Calculated properties

formula; symmetry; system; functional; calculated bandgap [eV]; expt.
tetragonal Hf2Ge; I4/mcm; -3% uniaxial strain along [110]; HSE06; 0.00; unstrained Hf2Ge (I4/mcm): band gap = 0 eV (metallic, no gap)
hexagonal LaNiIn; P-62m; -; PBEsol; 0.00; -
tetragonal HfTiNbGe; P4mm; -; HSE06; 0.00; -
orthorhombic CrTi2HfN4; Cmmm; +1% uniaxial strain along [010]; HSE06; 0.00; -
monoclinic ZnAl2SnN4; Pm; Pm order with 46% unlike pairs; evGW@r²SCAN; 2.66; -
IrS2; P42/mnm; -; LDA (VWN); 0.00; IrS2 (Pnma): optical gap = 0.9 eV (298 K)
monoclinic SrAl2O4; -; -1.5% biaxial strain in the (010) plane; HSE06; 6.04; unstrained SrAl2O4 (P21): band gap = 6.5 eV
tetragonal ErAuAg; I4mm; -; HISS; 0.00; -
monoclinic Ti2Pd7; C2/m; -; PBEsol; 0.00; -
tetragonal AgCu3Al3; I4mm; -; HSE06; 0.00; -
tetragonal W3MoCu2Al10; P4/mmm; +0.5% biaxial strain in the (001) plane; HSE06; 0.00; -
Lu3SnC; Pm-3m; -; HSE06; 0.00; -
monoclinic Cu4Cd2SnSiS2Se6; Cm; +1% uniaxial strain along [001]; HSE06; 1.22; -
monoclinic C14H24N2NiO15P4; C2/c; -1% biaxial strain in the (001) plane; N12-SX; 4.07; -
monoclinic Pb3S2Te; C2/m; Immm order; r²SCANh; 0.89; -
cubic Rh; Fm-3m; -1% biaxial strain in the (110) plane; r²SCAN; 0.00; unstrained Rh (Fm-3m): band gap = 0 eV (a metal, no gap)